Computed values

At the GGA-PBEsol level, a Hg-on-Au substitution (Hg_{Au}) in Sn2CuAu (#164) (11.1% Hg) (remark: doubtful: differences from other cells or methods may come from unequal k-meshes, smearings or other settings) shows a density of states N(E) averaged over approximately EF ± 0.4 eV of 0.347 states/eV per atom.
According to GGA-PBEsol, Al4PSbAs2 (#6) (remark: doubtful) has an average high-frequency dielectric constant of 10.04 and a directionally averaged long-wavelength refractive index of 3.168.
According to GGA-PBEsol, InSc3N4 (#166) has an atomic volume of 11 Å^3/atom.
According to r²SCAN, AlGa5N6 (#8) has a calculated width of the largest electronic gap close to EF of 2.871 eV and a calculated HOMO-LUMO gap of 2.871 eV.
At the GGA-PBE level, GeSiCSn (#156) shows a density of states N(E) averaged over approximately EF ± 0.4 eV of 0.091 states/eV per atom.
According to optB88-vdW, HfSSe (#156) has an atomic volume of 24 Å^3/atom.
At the GGA-PBE level, Ni12Ge2AlSi (#139) shows a crystallographic density Dx of 8.344 g/cm^3, a mean NN distance of 2.495 Å, an a of 5.031 Å, a c of 14.23 Å, an average distance between Si and its 12 nearest neighbours of 2.495 Å and an average distance between Al and its 12 nearest neighbours of 2.511 Å.
According to DFT-LDA, α-cristobalite SiO2(001) surface (5.2 Å film) has a calculated electronic band gap of 3.3 eV. Measurements on bulk SiO2 (amorphous) find a band gap of 8.9 eV (approximate).
At the GGA-PBE level, AlGa3P3As (#38) shows an a of 3.937 Å, a b-axis lattice constant of 7.868 Å and a c of 11.12 Å.
At the HSE06@PBE level, Zn2MgO3 (#119) shows a calculated width of the largest electronic gap close to EF of 3.243 eV and a calculated HOMO-LUMO gap of 3.243 eV. Experimentally, Zn2MgO3 (alloy, P63mc) has a band gap of 3.99 eV (film, optical transmission).
At the GGA-PBEsol level, InKTe2(101) surface (#140) (5.5 Å film) shows a surface energy per unit area of 0.2 J/m^2.
At the GGA-PBEsol level, a Si-on-B substitution (Si_{B}) in w-BN (#186) (1 in 18) (remark: doubtful) shows a net spin magnetization integrated over the cell of 0.182 Bohr magnetons and a maximum site-projected spin moment of 0.007 Bohr magnetons.